compound	symmetry	case	method	remark	result	lab value
ZrS	P4/nmm	-3% biaxial strain in the (110) plane	PET-MAD-S 1.6 (machine-learned potential)	doubtful: it relaxed to a cell whose proportions differ from the given one's by over 8%	elastic strain energy 26.73 meV atom⁻¹; ⟨σ∥⟩ (tension positive) -8.283 GPa	-
yttrium hafnium titanium oxide (Y4HfTi3O14)	R-3m	-	r2SCAN	-	atomic volume 12.0 Å3/atom	-
magnesium lead zinc sulfide (Mg2PbZnS4)	P3m1	-	PBEsol	-	formation energy -0.94 eV per atom	-
Ag2In2STe3	C2	at 1.5 GPa	HSE06	-	computed Eg^dir 1.125 eV	-
Cu4SiGeS6	P1	-	r2SCAN	-	lattice parameter a 6.365 Å; lattice parameter b 6.369 Å; c lattice constant 6.411 Å; density 4.242 g/cm³; average nearest-neighbor distance 2.200 Å	-
aluminum phosphide (AlP)	F-43m	same cell size and shape as AlAs	r2SCAN	-	average ε∞ 7.538; mean long-wavelength refractive index 2.745; optical birefringence (extraordinary minus ordinary) 0.000	unstrained AlP (F-43m): electronic permittivity = 7.54, refractive index = 2.97 (at the band-gap energy)
zinc indium antimonide (Zn2InSb2)	Fmm2	-	sX-LDA	-	mean density of states in a window of roughly ±0.2 eV centred on EF 0.256 states/eV per atom	-
manganese cobalt gold antimonide (Mn2CoAuSb2)	P-4m2	-	r2SCAN	-	atomic volume 19.0 Å3/atom	-